Within GGA-PBEsol, an atomically thin sheet of In5GaSe6 is found to have a calculated band gap of 1.58 eV.

Within GGA-PBE, cadmium(II) selenide (CdSe) (Fm-3m) is found to have an average Fermi velocity of 4.086 10⁵ m/s.

Within GGA-PBE, a neutral H interstitial in Bi3As5 (R3m) (32-atom cell, Bi-rich) is found to have an E_f of 0.91 eV.

Within GGA-PBEsol, Ag2GaAlSe4 (I-4) is found to have an a-axis length of 5.923 angstrom and a cell parameter along the c axis of 11.08 angstrom.

the Ti2Nb3CN4 (0 1 0) surface (Immm) (d_slab = 4.3 Å) was studied in GGA-PBE, where its DOS within ~0.2 eV of EF equals 0.553 states/eV per atom.

Within GGA-PBE, rock-salt magnesium monosulfide is found to have an a-axis length of 5.228 angstrom, a D_calc of 2.620 g/cm³, a mean nearest-neighbor separation of 2.614 angstrom and an average distance from S to its 6 nearest neighbors of 2.614 angstrom. Measurements on MgS (Fm-3m) find a = 5.2 Å (298 K, X-ray powder diffraction) and a density of 2.68 g/cm³ (pycnometry).

Within MACE-MPA-0 (machine-learned potential), FeCoPd2 (Pmmm) is found to have a volume of 13.8 A^3/atom.

the Ti3AlN4 (11-20) surface (P3m1) (d_slab = 6.4 Å) was studied in rev-vdW-DF2 (remark: doubtful: it includes the strain energy of another functional's geometry), where its surface energy σ equals 1.84 J m⁻².

Within PET-MAD-S 1.6+D3(BJ) (machine-learned potential), an atomically thin sheet of InGaSeTe (Cm) (1 monolayer) is found to have a cleaving energy of 0.28 J m⁻².

Within r²SCAN, 3R-calcium digermanide (R-3m) is found to have a calculated band gap of 0.00 eV.

Within PBE+D3(BJ), a neutral Se vacancy in TiSnS3Se (P3m1) (pure-element reservoirs, 24-atom supercell) is found to have an E_f of 1.21 eV.

Hf incorporated on the Y sublattice (site 2 of 2) in Y2TaNbO8 (C2) (on 1 of 4 sublattice sites) was studied in r²SCAN, where its M_tot per cell equals 1 μB and its largest local spin magnetic moment μ_spin equals 0.392 μB.

Within GGA-PBE, a (100) film of PtPd (about 9 Å thick ({111} on the underlying cubic axes), with Ni for the outermost Pd) is found to have a workfunction of 5.36 eV.

cobalt ditelluride (CoTe2) (Pnnm) was studied in GGA-PBEsol, where its a-axis length equals 5.261 angstrom, its b-axis lattice constant equals 6.190 angstrom and its cell parameter along the c axis equals 3.862 angstrom. As measured, it has a = 5.318, b = 6.319, c = 3.886 Å (single crystal, 293 K, single-crystal X-ray diffraction, on the paper's own axes).

The (100) surface of LiBeAs (P4/nmm) (9.4 Å film) was studied in SCAN, where its calculated smallest direct gap equals 1.680 eV.

Within MACE-MPA-0 (machine-learned potential), a neutral Al vacancy (next to 1 As and 3 Sb) in Al3AsSb2 (Cm) (pure-element reservoirs, 30-atom supercell) is found to have an E_f of 1.78 eV.

The (0 0 1) face of yttrium orthoniobate (YNbO4) (P2/c) (d_slab = 5.3 Å) was studied in GGA-PBEsol, where its ionization energy equals 7.27 eV.

Within r²SCAN, AlGaAs2 (Cm) is found to have a calculated largest energy gap near the Fermi level of 1.662 eV and a calculated gap between the highest occupied and lowest unoccupied levels of 1.662 eV.

Within PET-OMat-S+D3(BJ) (machine-learned potential), ordered HgSe0.4Te0.6 (C2) is found to have an E_form of -0.11 eV per atom.

Within MACE-MPA-0+D3(BJ) (machine-learned potential), Ga4TeSe2S (Cm) is found to have a bulk elastic modulus of 32 GPa.

Within DFT-LDA, yttrium orthoscandate (YScO3) (R3c) (remark: doubtful: it includes the strain energy of another functional's geometry) is found to have an E_form of -3.91 eV per atom.

An atomically thin sheet of carbon (C) was studied in GGA-PBE, where its a-axis length equals 2.466 angstrom and its separation of the outermost nuclei along the surface normal equals 0.000 angstrom.

A neutral As vacancy in WZ aluminium arsenide (72 atoms per supercell) was studied in GGA-PBE (remark: doubtful: the moment doesn't fit the electron count, so bands are partly filled on this k-mesh), where its M_tot per cell equals 0.503 μB and its largest local spin magnetic moment μ_spin equals 0.026 μB.

Within GGA-PBEsol, Hf3ZrN4 (Pm-3m) is found to have an E_form of -1.89 eV per atom.

Within HSE06+D3(BJ)-ATM, the ordered ZnS0.5Se0.5 (11-20) surface (P3m1) (d_slab = 7.9 Å) is found to have an ionization energy of 6.64 eV.

Within GGA-PBEsol, the (010) surface of Sc3AlN4 (C2/m) (6.2 Å film) is found to have an E_vac − E_CBM of 2.56 eV.

Zn4TeSeS2 (P-42m) was studied in PBEsol+D3(BJ), where its bulk elastic modulus equals 71 GPa.

magnesium germanium nitride (MgGeN2) (P3m1) (at a (0001) biaxial strain of +1.6%, indices referred to the ordered structure's axes) was studied in GGA-PBEsol, where its a-axis length equals 3.260 angstrom and its cell parameter along the c axis equals 5.327 angstrom.

Within GGA-PBEsol, In incorporated on the Ge sublattice (site 2 of 2) in Ge2Si3C3Sn2 (R3m) (25% In substitution) is found to have an a-axis length of 3.573 angstrom, a cell parameter along the c axis of 46.00 angstrom, an average distance from the dopant site to its 4 nearest neighbors of 2.568 angstrom and a relative change in volume per atom of 1.806 %.

CsRbKScH6 (F-43m) was studied in MACE-MPA-0 (machine-learned potential), where its E_form equals -0.34 eV per atom.

the ordered AlP0.5As0.5 (11-20) surface (R3m) (d_slab = 11.8 Å) was studied in r²SCAN (remark: doubtful: it includes the strain energy of another functional's geometry), where its surface energy σ equals 0.94 J m⁻².

Within WC, the (110) surface of Fe5Co4Ni (P4/mmm) (4.0 Å film) (remark: doubtful: it includes the strain energy of another functional's geometry) is found to have a surface energy σ of 2.78 J m⁻².